[DFT (r2SCAN)] Gd2S3-type Y2O3 [Pnma], -1% uniaxial strain along [010]: cell volume per atom = 13 Å3/atom [experiment: unstrained Y2O3 (Ia-3): volume = 15.07 Å³/atom (298 K, diffraction)]
[DFT-PBEsol] TiRu5Al4 [P4/mmm], at 10 GPa: cell volume per atom = 13 Å3/atom
[r²SCAN+rVV10] MnRuBr6 [C2/m]: cell volume per atom = 27 Å3/atom
[MS0] ordered Mg0.25Hg0.75S [R3m], +0.8% biaxial strain in the (0001) plane: cell volume per atom = 25 Å3/atom
[PET-OMAD-S (machine-learned potential)] Ti3AlN [Pm-3m], +1.5% biaxial strain in the (111) plane: cell volume per atom = 14 Å3/atom
[HSE06+D3] CH4N2O [Pnma], at 4 GPa: cell volume per atom = 7 Å3/atom
[DFT-PBEsol] InAs2Al2P5 [C2221]: cell volume per atom = 21 Å3/atom
[DFT (r2SCAN)] galena (PbS) [Fm-3m]: cell volume per atom = 27 Å3/atom [experiment: volume = 26.06 Å³/atom (250 K, diffraction)]
[DFT-PBEsol] MoCu8 [I4/mmm]: cell volume per atom = 12 Å3/atom
[MACE-MPA-0 (machine-learned potential)] ordered Si0.5Sn0.5 [P3m1]: cell volume per atom = 27 Å3/atom
[DFT-PBEsol] Sc4ZrAu [P4/mmm]: cell volume per atom = 22 Å3/atom
[r²SCAN+rVV10] CH4N2S [P21212], at 0.5 GPa: cell volume per atom = 10 Å3/atom
[MEAM (force field)] Co2Pt [Cmcm], -3.6% uniaxial strain along [100]: cell volume per atom = 13 Å3/atom
[PET-OMat-S (machine-learned potential)] HfVN2 [Pmmn] (remark: not the ground state): cell volume per atom = 10 Å3/atom
[DFT-PBEsol] Ti3V3Ir2 [R32]: cell volume per atom = 14 Å3/atom
[vdW-DF-cx] BaSrRhH5 [Imm2], -2.4% uniaxial strain along [100]: cell volume per atom = 14 Å3/atom